First-principles data

In experiments on FePt3 (Pm-3m), the volume is 14.42 Å³/atom (diffraction). With OFR2, we obtain for L12 FePt3 (space group Pm-3m) a mean atomic volume of 14 Å3/atom. Experiment gives Y2S3 (P21/m) a volume of 23.57 Å³/atom (293 K, diffraction). With PBE0, we obtain for δ-Y2S3 (space group P21/m) a mean atomic volume of 24 Å3/atom. Calculations on trigonal magnesium bismuthide with r2SCAN yield a mean atomic volume of 28 Å3/atom. In experiments on Bi2I4O13 (P212121), the volume is 15.62 Å³/atom (163 K, diffraction). Calculations on Bi$_{2}$I$_{4}$O$_{13}$ (space group P2$_{1}$2$_{1}$2$_{1}$, #19) with revTPSS yield a mean atomic volume of 16 Å3/atom.